| Compound | Space group | Case | Functional | Remark | Result | experiment |
|---|---|---|---|---|---|---|
| ScBP2 | Amm2 | on the lattice of ScBAs2 | PBEsol | - | computed electronic band gap 0.0 eV | - |
| WMoO6 | Imma | +1% biaxial strain in the (100) plane | r2SCAN | - | maximum first-shell bond length around molybdenum 1.915 angstrom; ε_zz (z normal to the (100) plane) -0.129 % | - |
| PbSnO3 | Cmcm | on the lattice of PbGeO3 | PBE+D3(BJ) | - | compression modulus 214 GPa | - |
| NiPdSi2 | P21/m, No. 11 | +1.5% (001) biaxial strain, out-of-plane dimension fixed | LDA | - | DOS near E_F (about ±0.2 eV) 0.311 states/eV per atom | - |
| HfO6SnSr2 | P4/mmm, No. 123 | pressure: 5 GPa | PBEsol | doubtful | hole effective mass m_h* harmonically averaged over directions 1.248 m₀ | - |
| In4GaPAs4 | I4mm | +2.25% biaxial strain in the (001) plane | PBE | - | average volume per atom 23 Å³ per atom | - |
| Ac2SnZn | Fm-3m, No. 225 | - | PBEsol | - | formation energy from the elements -0.4 eV atom⁻¹ | - |
| wurtzite BP | P63mc | - | PET-OMat-S+D3(BJ) (machine-learned potential) | - | average volume per atom 11 Å³ per atom | BP (F-43m): volume = 11.68 Å³/atom (diffraction) |
| ordered Ta0.5Nb0.5N | C2/m, No. 12 | (001) biaxial strain, ε = +1.5% | PBEsol | - | computed electronic band gap 0.0 eV | - |
| Ga5AlNAs5 | Pm | - | HSEsol | doubtful: the step to a band edge, which was taken from another method's bands, may not hold here | computed electronic band gap 0.0 eV | - |
| NiSb3Ti2Zr3 | P63/mcm, No. 193 | - | PBE | - | formation energy from the elements -0.7 eV atom⁻¹ | - |
| ordered Mg0.875Zn0.125Se | Cmmm, No. 65 | - | r2SCAN | - | electron band mass 0.28 m₀ | - |
| ScSbSe3 | R3m | at 8 GPa | PBEsol | - | computed electronic band gap 0.3 eV | - |
| ordered ZnS0.5Se0.5 | P-4m2, No. 115 | (001) biaxial strain, ε = +2% | PBE | - | average volume per atom 22 Å³ per atom | - |
| rock-salt FLi | - | - | GW (G₀W₀@LDA) | - | computed electronic band gap 13.6 eV | band gap = 13.6 eV (direct) |
| ordered In0.5GaAl0.5O3 | Cm, No. 8 | pressure: 12 GPa | PBE | - | electron band mass 0.25 m₀ | - |